First-principles data

r²SCAN gives gamma-TiAl (6 GPa) a DOS within ~0.2 eV of E$_{F}$ of 0.775 states/eV per atom, a mean Fermi speed of 4.175 10⁵ m/s, a direction-averaged Drude plasma frequency of 5.141 eV, a Drude ħω_p (ab-plane component) of 5.326 eV, a c-axis Drude plasma frequency of 4.748 eV and a product of resistivity and electron mean free path, averaged over directions of 8.834 10⁻¹⁶ Ω m².

GGA-PBEsol gives Nb$_{3}$Sb (space group Pm-3n) (uniaxial strain ε = -3.6% along [001]) an average volume per atom of 17.6 Å³/atom. Measurements on unstrained Nb3Sb (Pm-3n) find a volume of 18.24 Å³/atom (diffraction).